DFT results

| Formula | Space group | Case | Theory | Remark | Result | experimental value |
|---|---|---|---|---|---|---|
| Co3Ni | Pm-3m | - | r²SCAN | - | maximum local magnetic moment 1.99 μB; saturation magnetization 1.71 T; magnitude of the spin polarisation of the Fermi-level density of states 67 %; magnetic energy difference ΔE = E_other − E_FM (lowest-energy other order) 172 meV per magnetic atom | - |
| Zr₉S₂ | I4₁/amd, #141 | - | r²SCAN | - | density ρ 6.35 g/cm³; E_hull (compound itself excluded from the hull) -6 meV/atom; cohesive energy 5.88 eV/atom; Fermi-level density of states 0.93 per eV per atom | - |
| TaVO₅ | Pnma, #62 | - | r²SCAN | - | shear modulus G 48 GPa; tensile modulus 127 GPa | - |
| AgCu3Se3 | R-3 | - | r²SCAN | - | V/N 19 Å3/atom | - |
| VO₂(B) | - | - | HSE | - | ΔH_f -2.6 eV/atom | VO2 (P21/c): formation enthalpy = -738 kJ/mol, or -2.55 eV/atom (298 K) |
| TcIr₃ | P6₃/mmc, #194 | - | the RPA on formation and cohesion (on r2SCAN's orbitals) | - | RPA cohesive energy 7.35 eV/atom; E_f (RPA) -0.187 eV/atom | - |
| CsCdAs | P4/nmm, #129 | - | AFQMC on cohesion (against r2SCAN+rVV10) | - | ΔE_coh (AFQMC − DFT) -0.19 eV/atom | - |
| Rb4CuSi2O7 | P-1 | - | r2SCAN+U | - | V/N 19 Å3/atom | - |
| K3HSe2O8 | C2/c | - | r²SCAN | - | B_0 26 GPa | - |
| Fe₆AlGe | R3̄m, #166 | - | r²SCAN | - | density ρ 7.52 g/cm³; E_hull (compound itself excluded from the hull) 50 meV/atom; cohesive energy 4.51 eV/atom; Fermi-level density of states 0.93 per eV per atom | - |
| Ni₂Ge₃O₈ | Cmce, #64 | transition: Néel | HSE06 fit to orders | - | θ_CW (HSE06, fit to magnetic configurations) -7 K | - |
| TcRu | P6̄m2, #187 | - | the RPA on formation and cohesion (on r2SCAN's orbitals) | - | E_f (RPA) -0.07 eV/atom; RPA cohesive energy 6.82 eV/atom | - |
| (112̄) SnI₂Cl₂ surface | C2/c, #15 | - | r2SCAN+rVV10 | perhaps lowered by a distortion | surface energy 0.1 J m⁻² | - |
| (210) cubic BaVO₃ surface | - | - | r²SCAN | perhaps lowered by a distortion | surface energy 0.7 J m⁻² | - |
| alpha-NbO₂ | I4₁/a, #88 | - | r²SCAN | - | shear modulus G 91 GPa; tensile modulus 242 GPa | shear modulus = 97.19 GPa (tetragonal, 296 K, Hill average from single-crystal constants, ultrasonic pulse) |
| Y₅V₂O₁₂ | P1̄, #2 | - | r2SCAN+U | - | shear modulus G 78 GPa; tensile modulus 200 GPa | - |
| (212) TiMnPt₂ surface | P4/mmm, #123 | - | r²SCAN | - | surface energy 2.0 J m⁻² | - |
| (111) MnFeAl₁₂ surface | Amm2, #38 | - | r²SCAN | - | surface energy 1.2 J m⁻² | - |
| orthorhombic IrSi | - | - | GGA-PBEsol | - | density ρ 13.07 g/cm³; E_hull (compound itself excluded from the hull) -36 meV/atom; Fermi-level density of states 0.37 per eV per atom | density = 13.1 g/cm³ |
| Ca₂VO₃ | P3̄m1, #164 | - | spin-polarised G0W0@HSE06 | - | onset of empty d states above E_C in HSE06-based G0W0 0.00 eV | - |
| Mn₃Co₄Ge | R3̄m, #166 | - | r²SCAN | - | calculated energy gap 0.0 eV | - |
| NaScSnO₄ | Pmc2₁, #26 | - | r²SCAN | - | density ρ 4.99 g/cm³; E_hull (compound itself excluded from the hull) 6 meV/atom; cohesive energy 5.41 eV/atom | - |
| inverse trirutile V₂WO₆ | - | - | r2SCAN+U | - | maximum local magnetic moment 1.51 μB; saturation magnetization 0.00 T; magnetic energy difference ΔE = E_other − E_FM (lowest-energy other order) -20 meV per magnetic atom | ordered moment = 0.9 μB (for V, neutron powder diffraction) |
| Mn₂Ti₃O₈ | P4₃32, #212 | - | HSE | - | Young's modulus E from the HSE06 hybrid functional 121 GPa; shear modulus (HSE06) 45 GPa; bulk modulus 134.9 GPa | - |
| HfTiO₄ | P1̄, #2 | - | r2SCAN+U | - | B_0 188 GPa | HfTiO4 (columbite-type (alpha-PbO2), disordered cations, Pbcn): bulk modulus = 147 GPa (ceramic, 300 K, high-pressure x-ray diffraction) |
| Cu₃Sn | P6₃/mmc, #194 | - | r²SCAN | - | density ρ 9.15 g/cm³; E_hull (compound itself excluded from the hull) 26 meV/atom; cohesive energy 3.71 eV/atom; Fermi-level density of states 0.24 per eV per atom | Cu3Sn (phase not stated): density = 8.9 g/cm³ (298 K) |
| Nb₂Se₂S | P2₁/m, #11 | - | r²SCAN | the magnetic order is undecided | magnetization M 0.0 μB per atom | - |
| Sr₂(CN₂)Cl₂ | C2/m, #12 | - | HSE | - | calculated energy gap 5.5 eV | - |
| LiPr4Sn8 | Pmm2 | - | r²SCAN | - | ΔH_f -0.7 eV/atom | - |
| CdZnTe₂ | I4̄2d, #122 | - | r2SCANh | - | V/N 32 Å3/atom | - |
| Mg₂VO₄ | I4₁/amd, #141 | - | r2SCANh | - | V/N 10 Å3/atom | - |
| (100) RbN₂ surface | Immm, #71 | - | r²SCAN | - | surface energy 0.2 J m⁻² | - |